DFT results

- rhombohedral In3Se4 (space group #166), ultrathin sheet, 1L: r2SCAN+D3(BJ)-ATM+SOC density of states within about 0.2 eV of the Fermi level 0.163 states/eV per atom
- η2-CuAl, Cd-for-Al substitution (next to 5 Al and 6 Cu), on 1 of 15 sublattice sites: DFT-r2SCAN density of states within about 0.4 eV of the Fermi level 0.190 states/eV per atom
- rhombohedral Cu2NiSr(11-20) (space group #160), 10.3-Å-thick slab: PET-OMat-S (machine-learned potential) surface energy 1.04 J/m²
- orthorhombic Cu2GeSe3(110) (space group #36), 11.7-Å-thick slab: SevenNet-l3i5 (machine-learned potential) surface energy 0.29 J/m²
- orthorhombic SnAu3In(100) (space group #59), 5.5-Å-thick slab: DFT-PBEsol surface energy 0.72 J/m²
- orthorhombic PtZr2Si2 (space group #71), neutral Zr on the Si site, 35-atom supercell, referenced to the pure elements: DFT-HSE06 (remark: doubtful: it includes the strain energy of another functional's geometry) formation energy 3.60 eV
- tetragonal Zn2AgBO4(100) (space group #121), 11.8-Å-thick slab: MACE-MPA-0 (machine-learned potential) surface energy 1.15 J/m²
- orthorhombic GaIn6PAs6 (space group #44), Mg-for-In substitution (site 4 of 6), on 1 of 12 sublattice sites: DFT (LDA) (remark: doubtful: it includes the strain energy of another functional's geometry) substitution energy 0.18 eV
- tetragonal SnGa2Pt7(100) (space group #139), 4.0-Å-thick slab: LDA (VWN) calculated band gap 0.00 eV
- tetragonal TiCeGe(001) (space group #139), 7.9-Å-thick slab: DFT-PBEsol surface energy 0.84 J/m²
- Ca2MgZn3 (space group R-3m): MGGAC density of states within about 0.4 eV of the Fermi level 0.538 states/eV per atom
- Sc2SbSe (space group R-3m): DFT-r2SCAN density of states within about 0.2 eV of the Fermi level 0.456 states/eV per atom, mean Fermi velocity 5.094 10⁵ m/s
- AlTi3CN MAX phase (space group #164): DFT (LDA) density of states within about 0.4 eV of the Fermi level 0.419 states/eV per atom
- α-Cr2Ti, Sn-for-Ti substitution, on 1 of 8 sublattice sites: mBEEF substitution energy 0.31 eV
- Y2PdGa (space group Fm-3m), Hf substituting for Y, 1 in 16: DFT-r2SCAN density of states within about 0.4 eV of the Fermi level 0.553 states/eV per atom
- trigonal W3TaS5Se3 (space group #156): HSE06+D3(BJ) density of states within about 0.4 eV of the Fermi level 0.154 states/eV per atom
- chalcopyrite InCuSe2, Ag-for-Cu substitution, on 1 of 10 sublattice sites: DFT-r2SCAN lattice constant a 5.828 Å, lattice constant c 11.73 Å, mean distance from the doped site to its 4 nearest neighbours 2.626 Å, change in volume per atom 1.335 %
- Y3Fe4Ga4 (space group I-42m): DFT-r2SCAN density of states within about 0.4 eV of the Fermi level 0.729 states/eV per atom, spin polarisation near the Fermi level -7.87 %, largest spin moment on one atom 2.468 μB
- hexagonal Sr3NBi(11-20) (space group #194), 10.9-Å-thick slab: DFT-r2SCAN work function 2.41 eV
- CaIr2Zn4 (space group I4/mmm), neutral Ca vacancy, 28-atom cell: DFT-r2SCAN mean outward shift of the defect site's first shell of neighbours -0.481 Å, largest shift of a host atom 0.481 Å
- monoclinic Zr2Hf3S5Se5 (space group #8), ultrathin sheet, 1L: HSE06+D3(BJ) calculated smallest direct gap 1.478 eV
- In3N2P (space group Imm2), (100) surface, 5.6 Å film: HISS electron affinity 4.11 eV
- rutile GeO2 (space group P42/mnm): HSE06@PBE calculated smallest direct gap 3.541 eV [observed: band gap 4.6 eV (rutile, single crystal, spectroscopic ellipsometry)]
- triclinic Sn8Ge2S9Se (space group #1), neutral Se on the S site (site 2 of 9), calculated in a cell of 40 atoms: DFT-PBEsol mean outward shift of the defect site's first shell of neighbours 0.057 Å, largest shift of a host atom 0.103 Å